Calculated properties

| crystal | space group | case | method | remark | result | expt. |
|---|---|---|---|---|---|---|
| NiPdRh4S8 | #216 | -1.2% (001) biaxial strain | PBEsol | - | electronic DOS in a window of about ±0.4 eV centered on the Fermi energy 0.601 states/eV per atom | - |
| VW2MoS8 | P3m1 | at 1 GPa | LDA | - | electronic DOS in a window of about ±0.4 eV centered on the Fermi energy 0.208 states/eV per atom; highest spin magnetic moment among all atomic sites 0.000 Bohr magnetons | - |
| Pt4SSe5Te2 | #156 | - | r²SCAN | - | electronic DOS in a window of about ±0.4 eV centered on the Fermi energy 0.267 states/eV per atom | - |
| NbSe6Te2W3 | #156 | - | PBE+D3(BJ) | - | electronic DOS in a window of about ±0.4 eV centered on the Fermi energy 0.215 states/eV per atom | - |
| C6NbTa3Ti2 | #5 | P = 5 GPa | PBE | - | electronic DOS in a window of about ±0.4 eV centered on the Fermi energy 0.309 states/eV per atom | - |
| tungsten tetraboride | #71 | - | rev-vdW-DF2 | - | electronic DOS in a window of about ±0.4 eV centered on the Fermi energy 0.098 states/eV per atom | - |
| Sn4S3Se4Te | P3m1 | +3% uniaxial strain along [0001] | LDA | - | electronic DOS in a window of about ±0.4 eV centered on the Fermi energy 0.165 states/eV per atom | - |
| Nb4SiV | #124 | - | LDA | - | electronic DOS in a window of about ±0.4 eV centered on the Fermi energy 1.160 states/eV per atom | - |
| Al10RhTi5 | #99 | - | LDA | - | electronic DOS in a window of about ±0.4 eV centered on the Fermi energy 0.528 states/eV per atom | - |
| D023 MnPd3 | I4/mmm | spins alternating (110) planes | PW91 | doubtful | electronic DOS in a window of about ±0.4 eV centered on the Fermi energy 0.767 states/eV per atom | - |
| ferrous oxide | #119 | P = 1.5 GPa | LDA | - | electronic DOS in a window of about ±0.4 eV centered on the Fermi energy 1.084 states/eV per atom; highest spin magnetic moment among all atomic sites 2.163 Bohr magnetons | FeO (Fm-3m): ordered moment 4.03 μB (for Fe, for the composition Fe₀.₉₉O, at 8 K, by neutron diffraction, on a powder) |
| Ag6AsO8P | #195 | P = 16 GPa | PBE | doubtful | electronic DOS in a window of about ±0.4 eV centered on the Fermi energy 0.074 states/eV per atom | - |
| WVO4 | Cmmm | - | PBEsol | - | electronic DOS in a window of about ±0.4 eV centered on the Fermi energy 0.538 states/eV per atom; highest spin magnetic moment among all atomic sites 1.133 Bohr magnetons | - |
| Ag3LiO6Rh2 | #12 | [001] axis strained uniaxially by +1.5% | PBE | - | electronic DOS in a window of about ±0.4 eV centered on the Fermi energy 0.488 states/eV per atom; spin polarization near the Fermi level -41.45 %; highest spin magnetic moment among all atomic sites 0.560 Bohr magnetons; strain energy 1.150 meV atom⁻¹; uniaxial stress σ (positive in tension) 2.075 GPa | - |
| Nb3O8Zr | #25 | - | rSCAN | - | electronic DOS in a window of about ±0.4 eV centered on the Fermi energy 0.258 states/eV per atom | - |
| Cu7AuIn4 | P2/m | on the lattice of Ni7AuIn4 | r²SCAN+rVV10 | - | electronic DOS in a window of about ±0.4 eV centered on the Fermi energy 0.209 states/eV per atom | - |
| CaCeCoO4 | #39 | - | LDA | doubtful | electronic DOS in a window of about ±0.4 eV centered on the Fermi energy 0.966 states/eV per atom; highest spin magnetic moment among all atomic sites 0.000 Bohr magnetons; spin polarization near the Fermi level 26.40 % | - |
| Nb3Se8Ta | #156 | - | GFN1-xTB (tight binding) | - | electronic DOS in a window of about ±0.4 eV centered on the Fermi energy 0.984 states/eV per atom | - |
| HfZrGe2Se8 | C222 | at 4 GPa | WC | - | electronic DOS in a window of about ±0.4 eV centered on the Fermi energy 0.547 states/eV per atom | - |
| C4Ge2Si3Ta3 | #156 | P = 20 GPa | LAK | - | electronic DOS in a window of about ±0.4 eV centered on the Fermi energy 0.323 states/eV per atom | - |
| pyrochlore Hg2O7Ru2 | - | - | r²SCAN+rVV10 | - | electronic DOS in a window of about ±0.4 eV centered on the Fermi energy 0.657 states/eV per atom | - |
| TiTa5Ir6 | P2/m | at 12 GPa | r²SCAN | - | electronic DOS in a window of about ±0.4 eV centered on the Fermi energy 0.561 states/eV per atom | - |
| Fe6Pb2Si3Sn | #156 | - | PBE | - | electronic DOS in a window of about ±0.4 eV centered on the Fermi energy 0.997 states/eV per atom; spin polarization near the Fermi level -49.12 %; highest spin magnetic moment among all atomic sites 1.350 Bohr magnetons | - |
| C7GeSn8 | #156 | - | rev-vdW-DF2 | doubtful | electronic DOS in a window of about ±0.4 eV centered on the Fermi energy 0.131 states/eV per atom | - |